compound & symmetry & functional & result & lab value \\
\hline
MgTi₂O₂(PO₄)₂ & P2₁/c & HSE & calculated Eg 5.17 eV & band gap = 3.37 eV (powder, diffuse reflectance) \\
Hf₄Ni₃Rh & Pmm2 & r²SCAN & ΔEf -0.59 eV atom⁻¹ & - \\
orthorhombic CaSnO₃ & - & r2SCAN with independent particles and HSE06's gap, at long wavelengths & static birefringence Δn (IPA) 0.011; index of refraction n(λ → ∞) at the independent-particle level 1.91 & - \\
La₃SnC & Pm3̄m & r2SCAN+rVV10 & atomic volume 28.1 Å³ per atom & - \\